Sn3Ge8C (space group P3m1) by LDA => DOS within ~0.4 eV of EF 0.178 states/eV per atom, modulus of rigidity (Hill average) 35.54 GPa, modulus of elasticity (Hill average) 90.65 GPa, elastic modulus C11 109.4 GPa, elastic modulus C12 51.94 GPa, elastic modulus C13 30.22 GPa
CsPO3 (space group Immm) by HSE06 => max. Γ phonon freq. (computed cell) 1299 cm-1
CO2 (space group I-4m2) by HSE06 => calculated bandgap 10.04 eV
NaAlS2 (space group I-4m2) by DSH => calculated bandgap 4.27 eV
MnIr2Ga (space group P4/mmm) by HSE06 => magnetic moment per atom 1.10 μB/atom
geversite (PtSb2), (001) in-plane biaxial strain of -2.25%, no out-of-plane cell relaxation by SevenNet-0 (machine-learned potential) => strain energy 18.24 meV per atom, direction-averaged in-plane stress σip (positive for tension) -5.829 GPa
Cs2CdS2 (space group Ibam), biaxial ε∥ = +1.6%, (010) plane by r²SCAN50 => calculated minimum vertical band gap 5.594 eV
NaSrBi (space group F-43m) by r²SCAN => volume 38.8 Å^3/atom
SrTeF6 (space group C2/m) by SevenNet-l3i5 (machine-learned potential) (remark: doubtful) => bulk modulus B 40 GPa
RhAgTe4 (space group P2/m) by PBEsol+DMFT => long-time d-shell moment in the paramagnet (maximum over sites) 0.047 Bohr magnetons, maximum instantaneous local moment of a d shell 1.149 Bohr magnetons, quasiparticle mass enhancement factor m*/mb 1.018
YCuAs (space group P-6m2) by r²SCAN => DOS within ~0.2 eV of EF 0.436 states/eV per atom, average Fermi velocity 4.779 10⁵ m/s, ħω_p (directional average) 3.880 eV, ωp (basal plane) 3.964 eV, c-axis Drude plasma frequency 3.708 eV, direction-averaged ρλ 16.60 10⁻¹⁶ Ω m²
SnTa2O6 (space group C2/c) by HISS+SOC => volume 12.8 Å^3/atom [measured: SnTa2O6 (Cc): volume = 12.85 Å³/atom (diffraction)]
1T-NbTe2, P = 2 GPa by optB86b-vdW => DOS within ~0.2 eV of EF 0.669 states/eV per atom, average Fermi velocity 4.446 10⁵ m/s
Bi2S3 (space group P21/m) by CAM-B3LYP => calculated minimum vertical band gap 4.349 eV [measured: Bi2S3 (Pnma): smallest direct gap = 1.7 eV (electrodeposited film)]
CrAl (space group Cmcm) by PBEsol => ΔHf 0.13 eV per atom
CaPN (space group P2_1/m) by PBEsol => modulus of rigidity (Hill average) 43.51 GPa, modulus of elasticity (Hill average) 109.8 GPa, Poisson's ratio from the Hill-averaged bulk and shear moduli 0.262, isotropic aggregate VP 6.825 km s⁻¹, isotropic aggregate VS 3.877 km s⁻¹, θD^el 506.5 K